Computed values

Formula	Space group	Theory	Formation enthalpy [eV atom⁻¹]	measured
HNi2O3	C2/m	r2SCAN+U	-1.11	-
Br2CsF	Amm2	r2SCAN+rVV10	-1.48	-
Br2Te7	C2/m	rev-vdW-DF2	-0.06	-
CuGaLi2P2	I-42d	r2SCAN+rVV10	-0.55	-
GaY	I41/amd	GGA-PBE	-0.67	GaY (Cmcm): formation enthalpy -140 kJ/mol (powder, high-temperature direct synthesis calorimetry)
BaHgK2Sb2	Pmc21	r2SCAN+rVV10	-0.75	-
Cu2GdPtZn2	Cm	r2SCAN+rVV10	-0.47	-
BaCuF4	Cmcm	HSE	-2.95	-
FeO6Pb2Sb	C2/m	r²SCAN	-1.46	-
AsCuGa2Te2	I-4m2	HSE	-0.42	-
EuGd2O4	Cmcm	GGA-PBE	-3.22	-
Cl4H4NP	C2/m	r2SCAN+D4	-0.70	-
AsCl9	C2/c	r2SCAN+D4	-0.41	-
AgBiS2	I41/amd	GGA-PBE	-0.20	AgBiS2 (phase not stated): formation enthalpy -118.6 kJ/mol (298 K, EMF)
Ho(OH)3	Imm2	r2SCAN+rVV10	-2.04	-
Co5F16Na3	P-1	r2SCAN+U	-2.43	-
N3Na3W	Pc	r²SCAN	-0.59	N3Na3W (Cc): formation enthalpy -358.7 kJ/mol (high-temperature calorimetry)
K2AgCuF6	R3	r²SCAN	-2.17	-
LiZrSi	Pnma	GGA-PBE	-0.54	-
Mg(HSO4)2·2H2O	P-1	r2SCAN+D3	-1.48	-
ordered Hf0.5Zr0.5N	R-3m	r²SCAN	-1.94	-
Al3MnO6	P-1	GGA-PBE	-2.59	-
Fe2PdRh	P4/mmm	r²SCAN	-0.13	-
Cl4Cs2O2U	C2/m	r²SCAN	-2.55	-